cesium thiocyanate (space group Pnma, orthorhombic) was studied in DFT (r2SCAN), where its bulk modulus equals 13 GPa. In the lab, CsSCN (Pnma) shows a bulk modulus of 13.2 GPa (adiabatic).